First-principles data

When NaCaAt3 [P63/mmc] (at 2 GPa) is calculated with PET-MAD-S 1.6 (machine-learned potential), the volume is 41.8 Å³ per atom.
When In3Al2As2Bi3 [Imm2] is calculated with PET-OMAD-S+D3(BJ) (machine-learned potential), the shear modulus (Hill average) is 18.67 GPa, the Young's modulus (Hill average) is 49.62 GPa, the Poisson's ratio (Hill average) is 0.329, the longitudinal speed of sound in a polycrystal is 3.374 km/s, the transverse speed of sound in a polycrystal is 1.703 km/s and the elastic Debye temperature is 182.3 K.
We ran WC on Re2CoSn3 [Cmmm] (on the lattice of Mn2CoSn3) (remark: doubtful: the result may owe much to the strain of another method's geometry) and found that its net moment is 0.17 μB per atom.
We ran SOGGA on HgMgTe2 [Amm2] and found that its energy of formation is -0.38 eV per atom.
When Au2SrBa4S7O [Cm] ((100) biaxial strain, ε = +3%) is calculated with HSE (remark: without LO-TO splitting), the top optical phonon is 508 cm⁻¹.
We ran HSE on RhNb [P2/m] (9 GPa) and found that its density of states within about 0.2 eV of the Fermi level is 0.765 states/eV per atom.
We ran HSE06+D3(BJ) on AlSe [C2/m] and found that its calculated band gap is 1.99 eV.
We ran r²SCAN on Ag2KCsO4 [C2] (biaxially strained by -3% in the (001) plane, cell otherwise fixed) and found that its energy relative to the unstrained cell is 6.822 meV/atom and its mean in-plane stress, positive in tension is -1.750 GPa.
We ran MACE-MPA-0 (machine-learned potential) on AgNa2AsO4 [I-4] and found that its energy of formation is -1.44 eV per atom.
When BiAgO3 (R-3) is measured, the volume is 14.81 Å³/atom (diffraction). We ran r2SCAN-L on BiAgO3 [C2/m] and found that its volume is 15.5 Å³ per atom.
Experimentally, BaHgSe2 (Pmc21) has a volume of 30.76 Å³/atom (153 K, diffraction). When BaHgSe2 [Amm2] is calculated with PET-MAD-S 1.6 (machine-learned potential), the volume is 32.0 Å³ per atom.
We ran WC on HgCdBe2Te4 [I-4] (remark: doubtful: it includes the strain energy of another functional's geometry) and found that its energy of formation is -0.30 eV per atom.
When Ta2CuAl3 [R-3m] is calculated with GGA-PBEsol, the volume is 14.7 Å³ per atom.
When LiAs3 [C2/m] is calculated with GGA-PBEsol, the calculated band gap is 0.00 eV.
We ran r2SCAN+rVV10 on InCuCd2Se4 [Cm] and found that its volume is 26.2 Å³ per atom.
In experiments on AgAlSe2 (chalcopyrite, I-42d), the band gap is 2.55 eV. When AgAlSe2 [P3m1] is calculated with r²SCAN, the calculated band gap is 1.47 eV.